## PbClI (#12)
rev-vdW-DF2 results
harmonic mean of the directional hole effective masses: 1.238 mₑ

## In4AlSb4As (#119)
r2SCAN results
ΔHf: -0.26 eV per atom

## Rb4NaInLi2Te4 (#121)
WC results
average volume per atom: 35.6 Å3/atom

## Ca2ScNbO6 (Fm-3m)
PBEsol results
harmonic mean of the directional hole effective masses: 1.264 mₑ

## KInBiH (#156)
TASK results
calculated minimum direct band gap: 0.793 eV

## Mn2NiAl3 (#123)
rev-vdW-DF2+SOC results
density of states within about 0.2 eV of the Fermi energy: 0.539 states/eV per atom
largest atomic spin magnetic moment: 2.329 μB
maximum absolute site-resolved orbital moment m_orb: 0.026 μB

## CsInMo2O8 (#164)
HSE06 results
average volume per atom: 20.7 Å3/atom

## Mn2S3 (#167), pressurized to 1.5 GPa
HSE06 results
net magnetic moment μ: 0.00 μB per atom

## ZrRhPdAg (#47), with the lattice vectors of ZrRhPdCu
r2SCAN results
bulk modulus: 255 GPa

## Y4As3P (#221)
r2SCAN results
remark: without LO-TO splitting
top zone-centre optical mode: 231 cm^-1

## SbTeSe3 (#11), pressurized to 6 GPa
r2SCAN results
unit-cell parameter a: 6.191 Å
unit-cell parameter b: 3.796 Å
lattice constant c: 10.67 Å
ρ: 6.449 g/cm^3
mean nearest-neighbor separation: 2.676 Å

## VClBr3 (Pmn21), at 1.5 GPa
rev-vdW-DF2 results
calculated energy band gap: 0.00 eV

## anti-CdI2-type Ti2O (P-3m1), +6.75% shear strain between [0001] and [1-100]
PET-MAD-S 1.6 (machine-learned potential) results
strain energy: 18.53 meV atom⁻¹
shear stress component: 6.639 GPa

## V6Ni3Pt (Amm2), at 12 GPa
r2SCAN results
calculated energy band gap: 0.00 eV

## BaRu2SiP (#107), -2% strain applied along the [001] axis
CHGNet 0.3.0 (machine-learned potential) results
average volume per atom: 20.7 Å3/atom

## HfZr2Pt4Bi4 (#121), +1.12% [100]/[001] shear strain
PBEsol results
strain energy: 0.423 meV atom⁻¹
shear stress component: 0.508 GPa

## V2WSi6 (C222)
r2SCAN results
average volume per atom: 12.8 Å3/atom

## Fe3Mn2Pt4Ni3 (P2/m)
EV93 results
remark: not the ground state
density of states within about 0.4 eV of the Fermi energy: 0.860 states/eV per atom
electron spin polarization in an energy window around EF: -25.10 %
largest atomic spin magnetic moment: 3.317 μB

## Mg3HgTi4N8 (#1)
DD-r2SCANH results
calculated minimum direct band gap: 3.404 eV

## C23H11F5O2S2 (#2), pressurized to 1 GPa
r2SCAN+D3(BJ) results
remark: doubtful: the cell isn't fully relaxed
lowest zone-centre optic mode frequency (negative when imaginary): 38.63 cm^-1

## BaZrF6 (Fm-3m), -1.5% biaxial strain in the (110) plane
HSE06 results
ρ: 2.953 g/cm^3
mean nearest-neighbor separation: 2.075 Å
shortest Ba–neighbor distance in the first coordination shell: 2.534 Å
longest center-to-vertex distance in the Ba coordination polyhedron: 2.595 Å
εzz (z normal to the (110) plane): 1.512 %

## VTe (#63)
PBEsol results
largest atomic spin magnetic moment: 1.934 μB

## paraelectric LiTaO3
HSE06 results
average volume per atom: 10.6 Å3/atom
measured: LiTaO3 (R3c): volume 10.56 Å³/atom (diffraction)

## LuInTe3 (Cmc21)
rev-vdW-DF2 results
electron effective mass m*: 0.30 mₑ

## TaNbN2 (#7)
PBEsol results
average volume per atom: 10.7 Å3/atom

## C6H5BrN2 (#2)
r2SCAN+D4 results
calculated minimum direct band gap: 2.219 eV

## Ti5V2 (#139)
PET-OMat-S (machine-learned potential) results
average volume per atom: 16.3 Å3/atom

## MoSiC2 (#115), pressurized to 7.5 GPa
PBEsol results
average volume per atom: 11.2 Å3/atom

## cyclododecasulfur (S)
HSE06+D3(BJ) results
calculated energy band gap: 3.21 eV
measured: S (Fddd): band gap 2.65 eV (298 K)

## SnGeSe2 (#31), +1% [100] uniaxial strain, lateral dimensions fixed
rev-vdW-DF2 results
remark: doubtful
electron effective mass m*: 0.24 mₑ

## NbWAl6 (#65)
PET-OMAD-S (machine-learned potential) results
ΔHf: -0.28 eV per atom

## γ′-Ni3Al, (001) in-plane biaxial strain of +1%
PBEsol results
net magnetic moment μ: 0.17 μB per atom
measured: unstrained Ni3Al (Pm-3m): net moment 0.0563 μB/atom (at a low temperature)